Simulation summary

Within PET-OMat-S (machine-learned potential), Sr2MnFeO6 in Fm-3m is found to have a B_0 of 123 GPa. Within MACE-MPA-0 (machine-learned potential), Pt₂GeSi in Pmc2₁, No. 26 is found to have a B_0 of 167 GPa. Within r2SCAN, ThPt₂ in Fd3̄m, No. 227 (with the lattice vectors of ThIr₂) (remark: doubtful: differences from other cells or methods may come from unequal k-meshes, smearings or other settings) is found to have a B_0 of 232 GPa. Within SevenNet-0 (machine-learned potential), Sc₄AlN₅ in Immm, No. 71 is found to have a B_0 of 212 GPa. CsCl-type cobalt aluminide (with the lattice vectors of CoFe) was studied in EAM (force field), where its B_0 equals 266 GPa. As measured, unstrained CoAl (CsCl type, Pm-3m) has a bulk modulus of 162 GPa. bcc tantalum was studied in optB86b-vdW, where its B_0 equals 206 GPa. In the lab, it shows a bulk modulus of 200 GPa (bcc). Ba₂MgCrO₆ in P4/mmm, No. 123 was studied in CHGNet 0.3.0 (machine-learned potential), where its B_0 equals 92 GPa. AlPb₂TaO₆ in Amm2, No. 38 was studied in PBE, where its B_0 equals 144 GPa. Mo₉PtCoCu in P4mm, No. 99 was studied in MACE-MPA-0 (machine-learned potential), where its B_0 equals 238 GPa. rock-salt GeSe in Fm-3m was studied in PBE, where its B_0 equals 57 GPa. Experiment gives GeSe (Pnma) a bulk modulus of 37.9 GPa. Within SevenNet-l3i5 (machine-learned potential), titanium orthosilicate (TiSiO₄) in Cmmm, No. 65 (with the lattice vectors of GeSiO₄) is found to have a B_0 of 307 GPa. nickel oxide (NiO) in Fm3̄m, No. 225 was studied in LDA (remark: doubtful), where its B_0 equals 265 GPa. In experiments on NiO (Fm-3m), the bulk modulus is 191 GPa. Mo in Im-3m was studied in AM05, where its B_0 equals 285 GPa. Experiment gives it a bulk modulus of 261 GPa (bcc). HfPtSe4 in P2/m was studied in rVV10, where its B_0 equals 38 GPa. LuYTa₂O₈ in C2, No. 5 (with the lattice vectors of LaYTa₂O₈) was studied in PBEsol, where its B_0 equals 117 GPa. Within PET-MAD-S 1.6 (machine-learned potential), In₄GaBi₅ in R3m, No. 160 is found to have a B_0 of 35 GPa. TaMoRu₃Co₃ in Pm, No. 6 was studied in SevenNet-l3i5 (machine-learned potential), where its B_0 equals 247 GPa. zinc-blende tantalum carbide was studied in PBEsol, where its B_0 equals 238 GPa. Experiment gives TaC (Fm-3m) a bulk modulus of 344 GPa (room-temperature experiment of Brown et al. 1966). InB₄Sb₅ in Cm, No. 8 was studied in SevenNet-l3i5 (machine-learned potential), where its B_0 equals 64 GPa. Within MACE-MPA-0 (machine-learned potential), TiTaWCo₉ in P4mm, No. 99 is found to have a B_0 of 224 GPa. Within LDA, YAg₃C in Pm3̄m, No. 221 is found to have a B_0 of 130 GPa. Within PBE+D3(BJ), Cd₂AsI in P3m1, No. 156 is found to have a B_0 of 27 GPa. Within EAM (force field), PtAg in P63/mmc is found to have a B_0 of 183 GPa. Within SevenNet-0 (machine-learned potential), Ba₂TiTaO₆ in P4/mmm, No. 123 is found to have a B_0 of 154 GPa.